Computed values

formula	symmetry	system	experiment	method	remark	volume [Å³ per atom]
zinc blende hafnium carbide	-	-	-	rev-vdW-DF2	-	16
1T-titanium diselenide	-	at 2 GPa	TiSe2 (P-3m1) at ambient pressure: volume = 21.80 Å³/atom (diffraction)	PBE+D3(BJ)	-	20
rhombohedral Ti3Ta2Nb2N7	R3m	-	-	rSCAN	-	10
tetragonal Ca2TiSiO6	P4/mmm	P4/mmm order with 67% unlike pairs	Ca2TiSiO6 (Fm-3m): volume = 10.17 Å³/atom (diffraction)	PBE	-	11
rhombohedral HfTaSi2	R-3m	+2% uniaxial strain along [11-20]	-	PBEsol	-	18
orthorhombic ordered HfGe0.5Si0.5O4	Cmm2	-	-	PBEsol	-	10
B1 lead sulfide	-	started as rocksalt	volume = 26.15 Å³/atom (diffraction)	r²SCAN+rVV10	-	26
trigonal TiCo6Ge3Si3	P3m1	-2% biaxial strain in the (0001) plane	-	PBE	-	12
trigonal Ti8Al4CN3	P-3m1	-	-	PET-OMat-S (machine-learned potential)	-	13
trigonal ordered Ga0.75Al0.25P	P3m1	-	-	PBEsol	-	20
ZrO2	P42/nmc	-	volume = 11.16 Å³/atom (diffraction)	revPBE	-	12
orthorhombic ordered Si0.5Ge0.5	Pmma	-	-	PBEsol	-	21
tetragonal ordered CuMnP0.5As0.5	P4mm	-	-	PET-OMat-S (machine-learned potential)	-	13
monoclinic ordered Cd0.5Zn0.5O	Cm	-4.5% biaxial strain in the (001) plane	-	MACE-MPA-0 (machine-learned potential)	-	14
In3Al3P2As4	Cm	+1.6% biaxial strain in the (010) plane	-	PET-OMat-S (machine-learned potential)	-	26
tetragonal NbP (niobium phosphide)	I41md	-	-	PBEsol	-	16
monoclinic Pt3Pd4NiSi8	Pm	+1.5% uniaxial strain along [100]	-	MACE-MPA-0 (machine-learned potential)	-	15
monoclinic ScNbVMo	Pm	-	-	PET-OMAD-S (machine-learned potential)	-	16
hexagonal LaAgO2	P63/mmc	at 10 GPa	-	LDA	-	17
Sc2GaAlO6	Cm	-3% uniaxial strain along [010]	-	MACE-MPA-0 (machine-learned potential)	-	11
rhombohedral Al2NP	R-3m	-0.75% uniaxial strain along [1-100]	-	PET-OMat-S (machine-learned potential)	-	12
orthorhombic Pb2SnS4	Ama2	-	-	PET-MAD-S 1.6 (machine-learned potential)	-	27
tetragonal Ta2RuCo	P4/mmm	-	-	r²SCAN	not the ground state; doubtful	15
orthorhombic Li4MoCrO8	Amm2	-2.4% uniaxial strain along [010]	-	MACE-MPA-0 (machine-learned potential)	-	12